First-principles data

Calculations on iridium disulfide (space group Pnma) with PET-OMATPES (a learned potential that was trained on r2SCAN), at its own relaxed structure and not DFT's yield a volume of 16.8 Å³/atom. As measured, it has a volume of 16.54 Å³/atom (diffraction).
Calculations on LaAl (space group Cmcm) with LDA yield a volume of 24.7 Å³/atom.
Calculations on barium chromate(V) (space group R-3m) with r2SCAN+D4 yield a volume of 15.5 Å³/atom. Measurements on it find a volume of 15.68 Å³/atom (296 K, diffraction).
With revPBE+D3, we obtain for Rb(H2SeO3)(HSeO3) (space group P2_12_12_1) a lattice constant a of 5.993 Å, a lattice constant b of 6.333 Å and a lattice constant c of 17.959 Å. In the lab, Rb(H2SeO3)(HSeO3) (P212121) shows a = 5.899, b = 6.243, c = 17.909 Å (diffraction, on the paper's own axes).
With BEEF-vdW, we obtain for C14 TiCr2 (space group P6_3/mmc) a lattice constant a of 4.884 Å and a lattice constant c of 7.843 Å. In the lab, it shows a = 4.932, c = 7.961 Å (MgZn2 type (C14), high-temperature phase).
With r2SCAN+D3, we obtain for D03 Fe3Ga (space group Fm-3m) a net moment of 1.90 μB/atom.
With HSE06, corrected for spin-orbit coupling, we obtain for 1T-germanium diiodide a theoretical band gap of 2.53 eV. Experimentally, it has a band gap of 2.59 eV (optical measurement).
Calculations on LaIn3 (space group Pm-3m) with optB86b-vdW yield a volume of 26.7 Å³/atom.
With vdW-DF3-opt2, we obtain for barium hexaboride (space group Pm-3m) an energy of formation of -0.46 eV/atom. Experimentally, it has a formation enthalpy of -79.6 kcal/mol (298 K).
With revTPSS, we obtain for rutile manganese(II) fluoride (space group P4_2/mnm) an elastic constant C33 of 155 GPa, an elastic constant C44 of 24.7 GPa and an elastic constant C66 of 65.2 GPa. As measured, it has a C33 of 165.3 GPa (295 K, average of earlier room-temperature measurements), a C44 of 32.01 GPa (single crystal, 200 K, ultrasonic velocity) and a C66 of 72.08 GPa (rutile, single crystal, 300 K, ultrasonic velocity).
Calculations on cubic niobium monocarbide with RPBE yield a volume of 11.4 Å³/atom. In experiments on NbC (Fm-3m), the volume is 11.16 Å³/atom (diffraction).
Calculations on 1T-zirconium diselenide with PBEsol, harmonic, on the crystal relaxed again in that (remark: without LO-TO splitting) yield a top optical phonon of 247 cm-1.